DFT results

A neutral selenium-on-sulfur antisite (site 3 of 3) in MoS₃SeTa (P-3m1) (36-atom cell, μ_i = μ_i(pure element)) was studied in DFT (r2SCAN) (remark: doubtful: it includes the strain energy of another functional's geometry), where its defect formation energy equals 0.57 eV.

Pb₅S₄Se₂Sn (P-3m1) was studied in MS2, where its computed smallest direct gap equals 0.294 eV.

P substituting for Se (site 2 of 4) in Zn7S3Se4 (R3m) (1 in 12) was studied in DFT (PBEsol) (remark: doubtful: the moment doesn't fit the electron count, so bands are partly filled on this k-mesh), where its net spin moment of the cell equals 0.554 μB and its largest spin moment on one atom equals 0.094 μB.

Neutral hydrogen in an interstitial position in As₃Be₄Na (P4/mmm) (64-atom supercell) was studied in DFT (r2SCAN), where its net spin moment of the cell equals 1 μB.

Within optB88-vdW, IrLa₂Mg₄Rh(010) (Amm2) (8.3 Å thick film) is found to have a density of states within about 0.2 eV of the Fermi level of 0.710 states/eV per atom.

In₂PtSc (C2/m) was studied in hybrid DFT (HSE06), where its density of states within about 0.4 eV of the Fermi level equals 0.437 states/eV per atom.

Within HSE12s, N₅Sc₄Zr(010) (Immm) (6.7 Å thick film) (remark: doubtful: it includes the strain energy of another functional's geometry) is found to have a surface energy of 1.52 J/m2.

Hf₆Ti₂Zr (P6/mmm) was studied in DFT (r2SCAN), where its density of states within about 0.2 eV of the Fermi level equals 0.798 states/eV per atom.

A 2D form of HfS₈TaV₂ (P2/m) (layer count 1) was studied in rev-vdW-DF2, where its net moment equals 0.21 μB/atom.

Within DFT (r2SCAN), sodium on the titanium site in L12 Pd₃Ti (with 11.1% sodium) is found to have a lattice constant a of 3.901 Å, a mean distance from the doped site to its 12 nearest neighbours of 2.824 Å and a change in volume per atom of 0.615 %.

Within MACE-MPA-0 (machine-learned potential), Cu₅Pd₄ (I4/mmm) is found to have a volume of 13.7 Å³/atom.

Neutral hydrogen in an interstitial position in AuBiPd₁₄ (P4/mmm) (32-atom supercell) was studied in r2SCAN+SOC, where its density of states within about 0.4 eV of the Fermi level equals 1.217 states/eV per atom.

ordered ZrPtS₃Te₀.₅Se₀.₅ (Cm) was studied in r2SCAN+D3(BJ), where its volume equals 22.2 Å³/atom.

CoPt₂Rh (R-3m) was studied in DFT (PBEsol), where its lowest optical phonon at the zone centre (negative if imaginary) equals 66.68 cm⁻¹.

A neutral Ca vacancy (site 2 of 2) in Sr2Ca2Au (C2/m) (30-atom cell) was studied in DFT (r2SCAN) (remark: doubtful: a label or description may not fit the structure that was computed), where its density of states within about 0.4 eV of the Fermi level equals 0.947 states/eV per atom.

CoFePt(100) (I4mm) (4.0 Å thick film) was studied in DFT (PBEsol), where its work function equals 4.65 eV.

AlMg₂Rh₄Si (P4/mmm) was studied in DFT (PBEsol), where its volume equals 13.4 Å³/atom.

The (001) surface of Ba2InTe4 (P21/m) (9.3 Å film) was studied in DFT (PBEsol), where its surface energy equals 0.28 J/m2.

Within r2SCAN+rVV10, a 2D form of MoS₅SeTa₂ (Cm) (thickness of 2 layers) is found to have a computed band gap of 0.00 eV.

Within DFT (r2SCAN), silver on the platinum site in Cu₃Pt (Pm-3m) (on 1 of 8 sublattice sites) is found to have a lattice constant a of 3.688 Å, a mean distance from the doped site to its 12 nearest neighbours of 2.625 Å and a change in volume per atom of 0.399 %.

Within PET-OMat-S (machine-learned potential), tellurium on the sulfur site in ordered Cs₂S₀.₅Se₀.₅ (R-3m) (on 1 of 4 sublattice sites) is found to have a substitution energy of 0.01 eV.

Within DFT (PBEsol), CoTa(10-10) (P6₃/mmc) (4.3 Å thick film) is found to have a computed band gap of 0.00 eV.

Within DFT (PBEsol), bismuth indate (BiInO₃) (R3c) is found to have a volume of 14.3 Å³/atom. Experimentally, BiInO3 (Pna21) has a volume of 13.99 Å³/atom (diffraction).

Within DFT (LDA), Fe substituting for Ir (next to 6 Al, 4 Ir, 2 Ru and 2 Ti) in Ti2Ru3Ir3Al4 (Imm2) (1 in 6) is found to have a density of states within about 0.4 eV of the Fermi level of 0.409 states/eV per atom.